Crystal  Space group  System  Method  Result  experimental value
GaBP2  P3m1  -0.8% biaxial strain in the (0001) plane  GLLB-SC  hole mass (harmonic mean over directions) 0.335 m_e  -
orthorhombic Pd2Ge  Pnma, No. 62  -  PET-OMat-S (machine-learned potential)  formation energy -0.52 eV per atom  -
Ruddlesden–Popper Li2SrTa2O7  I4/mmm, No. 139  (001) in-plane biaxial strain of +1.2%  SevenNet-l3i5 (machine-learned potential)  volume 12.4 Å³ per atom  unstrained Li2SrTa2O7 (I4/mmm): volume = 11.83 Å³/atom (diffraction)
orthorhombic HfZr2TiO8  C222, No. 21  -  GGA-PBE  calculated smallest direct gap 3.046 eV  -